r²SCAN+U+rVV10 run on Ca1 Fe1 La1 O4 (P4/nmm, #129) finished: theoretical least direct gap = 2.84 eV
GGA-PBE run on H1 Se1 Y1 (P6₃/mmc, #194) finished: theoretical least direct gap = 1.92 eV
HSEsol run on Na3Ag2Br5 (I4/mmm) finished: theoretical least direct gap = 3.94 eV, density = 4.63 g/cm³, energy above competing phases = 5 meV/atom
HSE run on Br2 In1 Tl1 (Pmmn, #59) finished: theoretical least direct gap = 2.19 eV
HSE run on Cu1 Na2 P1 (Cmcm, #63) finished: theoretical least direct gap = 1.49 eV
r²SCAN run on Ga1 H4 Na1 (P6₂22, #180) finished: theoretical least direct gap = 5.12 eV
HSE run on SrV2O6 (I4/mmm) finished: theoretical least direct gap = 2.81 eV
HSE run on O5 V2 (I2₁3, #199) finished: theoretical least direct gap = 4.38 eV [experiment: O5 V2 (Pmmn): smallest direct gap = 2.3 eV (powder, diffuse reflectance)]